Within RPBE, InBiF$_4$ (No. 65) is found to have an enthalpy of formation of -2.19 eV atom⁻¹.
GaAlPSb (No. 24) was studied in SevenNet-0+D3(BJ) (machine-learned potential), where its enthalpy of formation equals -0.25 eV atom⁻¹.
Zn$_4$As$_2$Se (No. 187) was studied in rVV10, where its DOS near E$_F$ (about ±0.2 eV) equals 0.081 states/eV per atom.
CoPd (No. 166) (uniaxially strained by +0.75% along [0001]) was studied in DFT-PBE, where its atomic volume equals 13.4 A^3/atom.
Within PET-OMat-S (machine-learned potential), YSc$_4$N$_5$ (No. 87) is found to have a polycrystalline shear modulus in the Voigt-Reuss-Hill approximation of 141.1 GPa, an aggregate Young's modulus Y (VRH) of 336.9 GPa, a C11 of 366.6 GPa, a C12 of 89.42 GPa, a C13 of 96.34 GPa and a C33 of 352.9 GPa.
BiSbTe$_2$ (No. 156) was studied in PBE+D3(BJ), where its atomic volume equals 32.9 A^3/atom.
Within DFT-PBEsol, Ga$_2$AlBAs$_4$ (No. 156) (uniaxially strained by -4.5% along [1$\bar{1}$00]) is found to have a strain energy per atom of 15.84 meV/atom and an applied uniaxial stress (σ > 0 for tension) of -5.596 GPa.
Within DFT-r2SCAN, PbZrO$_3$ (lead zirconium oxide) (No. 38) (+1.6% biaxial strain parallel to (010)) is found to have a computed band gap E$_g$ of 3.14 eV.
Within DFT-PBEsol, Ni2SSe (P-6m2) is found to have a B$_0$ of 148 GPa.
Within PET-OMAD-S (machine-learned potential), rutile TiO2 (P42/mnm) (+2.4% biaxial strain in the (100) plane, other dimensions held) is found to have a strain energy per atom of 18.71 meV/atom and an avg. in-plane stress (+ = tension) of 11.59 GPa.
Within PBE+D3(BJ), 1T-platinum(IV) selenide (No. 164) (+1% biaxial strain parallel to (0001)) is found to have an atomic volume of 19.9 A^3/atom. As measured, unstrained PtSe2 (P-3m1) has a volume of 20.18 Å³/atom (diffraction).
Cu2PbTiO4 (I-4m2) was studied in DFT-PBE, where its a equals 4.148 Å, its unit-cell parameter c equals 12.28 Å, its crystal density equals 7.012 g/cm^3, its mean nearest-neighbor separation equals 2.102 Å, its shortest O–neighbor distance in the first coordination shell equals 1.965 Å and its distance from O to its farthest first-shell neighbor equals 2.075 Å.
Within DFT-PBE, AgCrS$_2$ (silver chromium disulfide) (No. 160) (uniaxially strained by -1% along [0001]) is found to have a highest spin moment of any atom of 2.720 μ_B, a strain energy per atom of 0.724 meV/atom and an applied uniaxial stress (σ > 0 for tension) of -1.172 GPa. Experimentally, AgCrS2 (R3m) has an ordered moment of 2.66 μB (for Cr, at 1.5 K, by neutron diffraction, on a powder).
Within DFT-PBEsol, GaP (gallium monophosphide) is found to have a computed band gap E$_g$ of 1.46 eV. As measured, it has a band gap of 2.27 eV (zincblende, 300 K, indirect).
Within r2SCAN+rVV10, Sr$_2$Bi$_2$Te$_5$ (No. 164) is found to have an atomic volume of 36.9 A^3/atom.
Within rev-vdW-DF2, Mo$_6$GaAs (No. 200) (in the unit cell of Mo$_6$GaSb) is found to have a computed band gap E$_g$ of 0.00 eV.